first-order quasi-harmonic phonons in HSE06 (with r2SCAN's k-mesh correction) gives SrSmAl3O7 (Cmm2, orthorhombic) a HSE06 equilibrium volume at 300 K with phonon contributions of 13.31 Å3/atom and a proportion of the positive thermal expansion contribution cancelled by negative-Grüneisen phonons at 300 K in HSE06 of 0.00 %. first-order quasi-harmonic phonons in HSE06 (with r2SCAN's k-mesh correction) predicts that cubic zinc(II) sulfide has a HSE06 equilibrium volume at 300 K with phonon contributions of 20.13 Å3/atom and a proportion of the positive thermal expansion contribution cancelled by negative-Grüneisen phonons at 300 K in HSE06 of 9 %. As measured, it has a volume of 19.09 Å³/atom (diffraction). first-order quasi-harmonic phonons in HSE06 (with r2SCAN's k-mesh correction) predicts that Sr3As4 (Fdd2, orthorhombic) has a HSE06 equilibrium volume at 300 K with phonon contributions of 29.19 Å3/atom and a proportion of the positive thermal expansion contribution cancelled by negative-Grüneisen phonons at 300 K in HSE06 of 0.00 %. When it is measured, the volume is 28.30 Å³/atom (diffraction). first-order quasi-harmonic phonons in HSE06 (with r2SCAN's k-mesh correction) predicts that Mg3ZnO4 (Pm-3m) has a HSE06 equilibrium volume at 300 K with phonon contributions of 9.57 Å3/atom and a proportion of the positive thermal expansion contribution cancelled by negative-Grüneisen phonons at 300 K in HSE06 of 0.00 %. first-order quasi-harmonic phonons in HSE06 (with r2SCAN's k-mesh correction) gives LaNi2P2 (I4/mmm, tetragonal) a HSE06 equilibrium volume at 300 K with phonon contributions of 15.33 Å3/atom and a proportion of the positive thermal expansion contribution cancelled by negative-Grüneisen phonons at 300 K in HSE06 of 0.00 %. As measured, it has a volume of 15.47 Å³/atom (diffraction). first-order quasi-harmonic phonons in HSE06 (with r2SCAN's k-mesh correction) gives LiNb3O8 (P21/c) a HSE06 equilibrium volume at 300 K with phonon contributions of 11.61 Å3/atom and a proportion of the positive thermal expansion contribution cancelled by negative-Grüneisen phonons at 300 K in HSE06 of 0.00 %. Experiment gives it a volume of 11.39 Å³/atom (diffraction). first-order quasi-harmonic phonons in HSE06 (with r2SCAN's k-mesh correction) gives aluminum diboride (P6/mmm, hexagonal) a HSE06 equilibrium volume at 300 K with phonon contributions of 8.57 Å3/atom and a proportion of the positive thermal expansion contribution cancelled by negative-Grüneisen phonons at 300 K in HSE06 of 0.00 %. first-order quasi-harmonic phonons in HSE06 (with r2SCAN's k-mesh correction) gives CaNi2Al (P63/mmc, hexagonal) a HSE06 equilibrium volume at 300 K with phonon contributions of 18.17 Å3/atom and a proportion of the positive thermal expansion contribution cancelled by negative-Grüneisen phonons at 300 K in HSE06 of 1 %. first-order quasi-harmonic phonons in HSE06 (with r2SCAN's k-mesh correction) predicts that MgAl2GeN4 (Pmn21, orthorhombic) has a HSE06 equilibrium volume at 300 K with phonon contributions of 11.11 Å3/atom and a proportion of the positive thermal expansion contribution cancelled by negative-Grüneisen phonons at 300 K in HSE06 of 0.00 %. first-order quasi-harmonic phonons in HSE06 (with r2SCAN's k-mesh correction) gives calcium chloride (Pbcn, orthorhombic) a HSE06 equilibrium volume at 300 K with phonon contributions of 28.64 Å3/atom and a proportion of the positive thermal expansion contribution cancelled by negative-Grüneisen phonons at 300 K in HSE06 of 10 %. Experimentally, CaCl2 (Pnnm) has a volume of 28.09 Å³/atom (diffraction). first-order quasi-harmonic phonons in HSE06 (with r2SCAN's k-mesh correction) gives Y6WO12 (R-3, rhombohedral) a HSE06 equilibrium volume at 300 K with phonon contributions of 13.58 Å3/atom and a proportion of the positive thermal expansion contribution cancelled by negative-Grüneisen phonons at 300 K in HSE06 of 0.00 %. When it is measured, the volume is 13.48 Å³/atom (diffraction). first-order quasi-harmonic phonons in HSE06 (with r2SCAN's k-mesh correction) predicts that La2InTe (R-3m) has a HSE06 equilibrium volume at 300 K with phonon contributions of 34.95 Å3/atom and a proportion of the positive thermal expansion contribution cancelled by negative-Grüneisen phonons at 300 K in HSE06 of 10 %.